Benchmark for C6H10N2O2 (P-1)

Volume. Experiment gives 8.37 Å³/atom (diffraction). Calculations give 7.94 Å³/atom with r2SCAN+rVV10.